DFT results

crystal	space group	system	experiment	method	remark	result
RbAg2RhF6	R-3	+0.8% biaxial strain in the (11-20) plane	-	r²SCAN	-	lattice constant c 14.63 Å; density 5.176 g/cm³; mean distance to the nearest neighbour 2.133 Å; shortest distance from Ag to its first shell of neighbours 2.333 Å; longest distance from Ag to its first shell of neighbours 2.345 Å; strain normal to the (11-20) plane -0.885 %
Ge2NbW2Zr	No. 99	-	-	TM	-	volume 17 Å³ per atom
Ag2CdZrS4	I-42m	-1.5% biaxial strain in the (100) plane	-	PET-MAD-S 1.6 (machine-learned potential)	-	lowest optical phonon at the zone centre (negative if imaginary) 35.36 cm⁻¹
ZrSnSSe3	P3m1	at 0.5 GPa	-	HSE06+D3	-	lattice constant a 3.755 Å; lattice constant c 12.28 Å; density 5.301 g/cm³; mean distance to the nearest neighbour 2.643 Å; shortest distance from S to its first shell of neighbours 2.562 Å; longest distance from S to its first shell of neighbours 2.562 Å
AuCa2NSr	No. 123	-	-	LAK	-	density of states within about 0.2 eV of the Fermi level 0.509 states/eV per atom
MgO3Si	No. 12	-	MgO3Si (enstatite, Pbca): formation enthalpy = -1545.6 kJ/mol (298 K, assessed for consistency with phase equilibria)	r²SCAN	-	formation energy -3.0 eV per atom
Ta5W3	No. 123	-	-	HSE	-	formation energy -0.1 eV per atom
MoSeTe	P-3m1	-	-	LDA	-	density of states within about 0.2 eV of the Fermi level 0.483 states/eV per atom
chalcopyrite AlLiTe2	-	-	-	AM05	-	formation energy -0.7 eV per atom
BaLaCu2Ge2	P4mm	-	-	r²SCAN	-	resistivity from phonons at 300 K (in the basal plane) 37.60 μΩ cm; resistivity from phonons at 300 K (along c) 556.0 μΩ cm; electron-phonon coupling constant λ 0.335; electrons' mean free path at 300 K 5.933 nm
CSi	No. 8	at a pressure of 3 GPa	CSi (R3m) at ambient pressure: volume = 10.33 Å³/atom (diffraction)	PET-OMAD-S (machine-learned potential)	-	volume 10 Å³ per atom
GaNb	No. 63	-	-	MACE-MPA-0 (machine-learned potential)	-	bulk modulus 173 GPa
GeNiPtSi	No. 25	at a pressure of 5 GPa	-	HSE	-	lowest optical phonon at the zone centre (negative if imaginary) 135.0 cm⁻¹
Al2Cu6GaMg3	No. 12	-	-	PET-OMAD-S (machine-learned potential)	-	transverse speed of sound in a polycrystal 2.433 km/s; elastic Debye temperature 338.8 K
Ge3Sn5	No. 1	-	-	r²SCAN	-	volume 28 Å³ per atom
CN2Ti4	No. 119	-	-	SOGGA	-	density of states within about 0.2 eV of the Fermi level 0.648 states/eV per atom
As4Ga2In5P3	No. 160	-	-	AK13	-	mean electron effective mass 0.10 electron masses
TiTa3	Cmcm	-	-	HSE	-	theoretical band gap 0.0 eV
AlCu	No. 191	-	-	PET-OMat-S (machine-learned potential)	-	lowest optical phonon at the zone centre (negative if imaginary) 107.2 cm⁻¹
CN4Sn2	No. 41	uniaxial [001] strain of -1.2%	-	r²SCAN	-	volume 19 Å³ per atom
BaCaZnP2	Cmc21	-	-	GGA-PBEsol	-	theoretical band gap 0.5 eV
Pt5SbZr	No. 123	-	-	mBEEF	-	formation energy -0.8 eV per atom
Sr2CN2I2	C2/m	-	-	PET-OMAD-S (machine-learned potential)	-	mean lattice thermal conductivity at 300 K 1.519 W/(m K); mean lattice thermal conductivity at 300 K with a single isotope of each element 1.520 W/(m K)
CuGaSeTe	No. 24	biaxial ε∥ = +0.8%, (100) plane	-	r²SCAN	without LO-TO splitting	highest zone-center phonon frequency 220 cm⁻¹
Al3GaN2As2	Cmm2	-	-	r²SCAN	-	volume 16 Å³ per atom
AgCLu2	No. 166	-	-	MACE-MPA-0 (machine-learned potential)	-	formation energy -0.4 eV per atom
AlAs3In4N2	No. 160	-	-	r²SCAN	-	volume 22 Å³ per atom
Al5CoLa	No. 123	at a pressure of 1.5 GPa	-	AM05	-	theoretical band gap 0.0 eV
Ti3Ir2Pt	P4/mmm	+2.4% biaxial strain in the (001) plane	-	PET-OMAD-S (machine-learned potential)	-	lowest optical phonon at the zone centre (negative if imaginary) 56.38 cm⁻¹
Pd7Ti	No. 225	biaxially strained by +3% in the (001) plane, cell otherwise fixed	-	PET-OMat-S (machine-learned potential)	-	lowest optical phonon at the zone centre (negative if imaginary) -26.83 cm⁻¹
Ba2Zn2SiIn	P-6m2	-	-	mBEEF	-	volume 30 Å³ per atom
BiLi3	No. 194	same cell size and shape as Li3Sb	unstrained BiLi3 (Fm-3m): band gap = 0.7 eV (thermal gap)	B1WC	-	theoretical band gap 0.9 eV